Simulation summary

crystal  symmetry  system  functional  remark  result  measured
ordered Zr0.5Ti0.5Mn2  F-43m  -  LDA (VWN)  -  net magnetic moment μ 0.33 μB/atom  -
SnPbBiSbO4Cl2  Amm2  1 + 1 superlattice  PBEsol  -  volume per atom 18.4 Å³/atom  -
Zr8Cu2AsP  P422  1 + 1 superlattice  optB86b-vdW  doubtful: it includes the strain energy of another functional's geometry  formation energy per atom -0.55 eV/atom  -
LiCoIrSi  F-43m  1 + 1 superlattice  r2SCAN+rVV10  -  formation energy per atom -0.53 eV/atom  -
MgLa2CoCd  P4/mmm  -  MVS  -  DOS within ~0.4 eV of E_F 0.773 states/eV per atom  -
Mg4Ta2Pd3Pt3  P4/mmm  1 + 1 superlattice  LDA  -  DOS within ~0.4 eV of E_F 0.449 states/eV per atom  -
BaGaSb  P3m1  -  GLLB-SC  -  hole effective mass (harmonic mean over directions) 0.340 m0  -
VAu2  C2/m  -  PBEsol  -  formation energy per atom -0.03 eV/atom  -
ZrIr2Cu  P4/mmm  -  vdW-DF-cx  doubtful: it includes the strain energy of another functional's geometry  formation energy per atom -0.56 eV/atom  -
CaFe2Ni3  P6/mmm  -  PBEsol  -  DOS within ~0.4 eV of E_F 0.827 states/eV per atom; spin polarization ratio near the Fermi energy -61.17 %; highest spin moment of any atom 2.665 μ_B  -
molybdenum phosphide  P6_3/mmc  -  HSEsol  -  calculated energy gap 0.00 eV  MoP (P-6m2): band gap = 0 eV (a metal, no gap)
bismuth(III) oxide  P-3m1  -  SevenNet-0 (machine-learned potential)  -  bulk modulus K 111 GPa  Bi2O3 (alpha, monoclinic, P21/c): bulk modulus = 85.4 GPa (powder, 300 K, high-pressure synchrotron XRD)